Compound; Symmetry; Case; Theory; Onset of the high-absorption region (α ≥ 10/μm) [eV]; Optical reflectivity at a wavelength of 589 nm [%]; n at 589 nm; Absorption index k at 589 nm; n at 193 nm; Absorption index k at 193 nm; experiment
Bi1 Na2 S2 Sc1 Se2; P2/m; (001)-plane biaxial strain: +1.5%, cell clamped out of plane; LC-ωPBE; 7.692; 12.44; 2.090; 0.000; 2.573; 0.000; -
Fr2 H4 Ni1; I4/mmm; at a pressure of 3 GPa; DD-RSH-CAM; 4.789; 7.423; 1.749; 0.000; 1.825; 0.286; -
Mg1 Pb3 S2 Se1 Te1; I4mm; -; TPSS; 1.560; 45.53; 4.648; 1.495; 1.219; 1.935; -
Bi1 Cs4 Cu2 P1; Amm2; -; DD-RSH-CAM; 2.258; 28.14; 3.252; 0.147; 1.145; 1.349; -
Cl3 O1 P1; Pmn2_1; at a pressure of 4.5 GPa; GW (G0W0@HSE06); 8.581; 6.293; 1.670; 0.000; 1.819; 0.000; -
O3 Sb1 Sr1; C2/m; in the unit cell of SrBiO3; revM06; 4.617; 12.40; 2.087; 0.000; 2.576; 0.488; -
SbN9; R-3; at 2 GPa; evGW0@r2SCAN; 5.544; 12.62; 2.102; 0.000; 3.495; 1.621; -
CuPN2; I-42d; -2.4% uniaxial strain along [001], other dimensions held; r2SCAN; 3.571; 18.92; 2.539; 0.000; 2.229; 1.051; -
Al1 K1 Se2; I4/mcm; (001)-plane biaxial strain: +2.4%, cell clamped out of plane; B3LYP; 5.063; 13.29; 2.147; 0.000; 3.022; 1.663; -
O3 Rb1 Sn2 Tl1; R-3m; -; PBEsol; 1.651; 27.85; 2.791; 1.050; 1.579; 1.206; -
spinel Ge3N4; -; -; PBEsol; 3.752; 22.39; 2.796; 0.003; 3.279; 1.423; refractive index = 2.4 (Brillouin scattering combined with laser ultrasonics)
ordered LaMo0.5W0.5N3; R3; -; DD-r2SCANH; 2.419; 37.30; 4.137; 0.067; 2.042; 1.364; -
I2 Yb1; Pnnm; applied [001]–[100] shear of +3.6%; PBEsol; 4.393; 14.52; 2.231; 0.000; 2.075; 1.762; -
Al2 Ge1 Mg1 O6; P-3m1; -; r2SCAN+D3(BJ); 5.234; 8.351; 1.813; 0.016; 1.944; 0.277; -
O4 Ru1; C2/c; -; TASK; 3.092; 20.38; 2.646; 0.000; 1.877; 1.432; -
Ca2 H2 O3; P-3m1; -0.8% strain applied along the [11-20] axis; HSE06; 6.694; 6.277; 1.669; 0.000; 2.026; 0.082; -